| compound | space group | case | theory | remark | theoretical band gap Eg [eV] | experiment |
|---|---|---|---|---|---|---|
| BiAsTe2S | P2/m, #10 | in the unit cell of BiSbTe2S | DFT-LDA | doubtful: the gap is so narrow that the bands may be crossed or inverted | 0.1 | - |
| InAl4AsPSb3 | Cm | - | r2SCAN-L | - | 1.0 | - |
| CdHg2Zn3Se6 | P3m1, #156 | - | GGA-PBEsol | - | 0.0 | - |
| MgZn2O3 | Immm, #71 | - | r2SCAN+D3(BJ) | - | 1.1 | MgZn2O3 (alloy, P63mc): band gap = 3.99 eV (film, optical transmission) |
| MgRh5 | P-62m, #189 | (0001) plane strained biaxially by +2%, remaining dimensions unchanged | HSE | - | 0.0 | - |
| Na2CuAs | Cmcm, #63 | - | HSE | - | 1.3 | - |
| Ga3AlSb3N | Pmm2, #25 | - | r2SCAN+SOC | - | 0.0 | - |
| AlB3As4 | R3m, #160 | under 4 GPa | GGA-PBEsol | - | 0.0 | - |
| CuAgGa2Br8 | C2, #5 | under 6 GPa | B3PW91 | - | 3.7 | - |
| TiNbN2 | I41/amd, #141 | - | HSE | - | 0.0 | - |
| TiW2 | P-3m1, #164 | - | HSE | - | 0.0 | - |
| Cd3Se2Te | Pmm2, #25 | - | GW (G₀W₀@PBEsol) | - | 1.0 | - |